First-principles data

| formula | space group | method | result | experimental value |
|---|---|---|---|---|
| LiN₂Pa | Fm3̄m, No. 225 | DFT-r2SCAN | G 62 GPa; E-modulus 170 GPa | - |
| CsIO₆Sn | Imma, No. 74 | DFT-r2SCAN | cell volume per atom 15.4 Å³/atom | - |
| cristobalite-type BPO4 | I-4 | DFT-PBE | B_0 59 GPa | bulk modulus 56 GPa (powder, high-pressure X-ray diffraction) |
| O₆PbSr₂Ti | P2₁/c, No. 14 | DD-r²SCANH with spin-orbit coupling | smallest vertical gap relative to the band gap E_g, both from DD-r2SCANH 0.22 eV | - |
| GeSb₃Zr₅ | P6₃/mcm, No. 193 | DFT-PBE | formation energy -0.81 eV per atom | - |
| Eu₄Pt₃Rh | Pmm2, No. 25 | DFT-r2SCAN | magnetization M 3.37 Bohr magnetons per atom | - |
| CdCsLuTe₃ | Cmcm, No. 63 | DFT-r2SCAN | theoretical density 5.92 g cm⁻³; energy above the convex hull of competing phases -9 meV per atom; cohesive energy 3.40 eV per atom | density 6.106 g/cm³ (orthorhombic, X-ray density) |
| Be₃Cr₂Mg | P6₃/mmc, No. 194 | DFT-r2SCAN | magnetization M 0.00 Bohr magnetons per atom | - |